[HISS] Pt9Sn2Bi (space group No. 123), neutral bismuth-on-platinum antisite (Bi_Pt) (site 4 of 4), 24-atom supercell: density of states within about 0.4 eV of the Fermi energy = 0.386 states/eV per atom
[LDA] TlGaF6 (space group No. 148), neutral fluorine vacancy (V_F), 32-atom cell, μ_i = μ_i(pure element) (remark: doubtful: it includes the strain energy of another functional's geometry): formation energy = 3.6 eV
[HSE06] Y2Mg3SiGe (space group No. 2) (remark: doubtful: it includes the strain energy of another functional's geometry): mixing energy relative to Y2Mg3Si2 and Y2Mg3Ge2 in the C2/m structure = 2.618 meV atom⁻¹
[HSE06] HfPtSi (space group Pnma), Ir substituting for Pt, 1 in 8: energy of substitution = 0.1 eV
[r2SCAN] NaBH3 (space group P-1): heat of formation = -0.4 eV atom⁻¹
[r2SCAN] Co6BSi2 (space group No. 189), neutral cobalt-on-silicon antisite (Co_Si), 27-atom supercell: average nearest-neighbor outward relaxation at the defect site = -0.004 Å, maximum atomic displacement in the host lattice = 0.240 Å
[r2SCAN] Pt3Cu5 (space group No. 166), neutral platinum-on-copper antisite (Pt_Cu) (site 2 of 3), supercell size: 32 atoms, chemical potential limit: Cu-rich: formation energy = 0.1 eV
[PBEsol] (100) MnVSb2O8 surface (space group No. 65), film 9.7 angstroms in thickness: surface energy σ = 0.5 J/m^2
[r2SCAN] YCu4Zn2 (space group No. 139): density of states within about 0.4 eV of the Fermi energy = 0.402 states/eV per atom
[HSE06] ordered Hf0.5Ti0.5NiCuIn (space group No. 115), neutral titanium-on-hafnium antisite (Ti_Hf), 32-atom supercell: density of states within about 0.4 eV of the Fermi energy = 0.339 states/eV per atom
[PBEsol] SrLaGa2 (space group No. 2), indium substitutional on gallium (In_Ga) (8-fold site), 1 in every 16 substituted: energy of substitution = 0.2 eV
[PBEsol] In7Sn5 (space group No. 25), cadmium substitutional on tin (Cd_Sn) (next to 6 In and 6 Sn), 1 in every 15 substituted (remark: doubtful: the k-mesh, or the interpolation on it, may be too coarse): a-axis length = 3.331 Å, length of lattice vector b = 10.16 Å, lattice parameter c = 9.194 Å
[SevenNet-l3i5 (machine-learned potential)] K4CuAgSb2 (space group No. 12): average volume per atom = 34 Å³ per atom
[optPBE-vdW] GaB4As4Sb (space group I-4) (remark: doubtful: it includes the strain energy of another functional's geometry): heat of formation = 0.1 eV atom⁻¹
[r2SCAN+D3(BJ)] MoSSe (space group Pmmn), sheet, 1 layer: computed E_gap = 1.6 eV [expt.: MoSSe (P3m1): optical gap 1.68 eV (film, 1 layer, photoluminescence)]
[DD-r2SCANH] hexagonal Gd2O3 (space group No. 164), sodium substitutional on gadolinium (Na_Gd), doped with 25% sodium: computed largest energy gap near the Fermi level = 3.273 eV, net magnetic moment of the simulation cell (spin only) = 19 μB, largest on-site spin moment = 6.947 μB [expt.: undoped Gd2O3 (Ia-3): band gap 5.3 eV (approximate)]
[r2SCAN+D3(BJ)] SnSe5 (space group No. 12), ultrathin sheet, N = 4 layers: computed E_gap = 0.7 eV
[PBEsol] MnCo2PtNi4 (space group No. 115): a-axis length = 3.554 Å, lattice parameter c = 7.101 Å, crystallographic density D_x = 11.16 g/cc, mean nearest-neighbor separation = 2.484 Å, avg. distance from Pt to its 12 NNs = 2.535 Å
[r2SCAN] Mn2CoAl (space group No. 216), tin substitutional on cobalt (Sn_Co), 1 in every 8 substituted (remark: doubtful: the run may have ended in a false, metastable or unconverged electronic or spin state): net magnetic moment of the simulation cell (spin only) = 69 μB, largest on-site spin moment = 3.889 μB
[MACE-MPA-0 (machine-learned potential)] hexagonal CrSi2, copper substitutional on silicon (Cu_Si), 1 in every 18 substituted: energy of substitution = 0.9 eV
[HSE06] TiCoPtAl (space group No. 119) (remark: doubtful: the average over energy may be far from the value at the Fermi level itself, and can even change the other way): density of states within about 0.4 eV of the Fermi energy = 0.129 states/eV per atom
[PBEsol] U4Pd3PtAu16 (space group No. 215) (remark: doubtful: the cell and its end members may not have kept one structure): mixing energy relative to UPdAu4 and UPtAu4 in the F-43m structure = -37.57 meV atom⁻¹
[WC] BaAg5Ga2 (space group No. 71): density of states within about 0.2 eV of the Fermi energy = 0.454 states/eV per atom
[PBEsol] (11-20) Ta2NbWC2 surface (space group No. 156), film 9.3 angstroms in thickness: surface energy σ = 3.7 J/m^2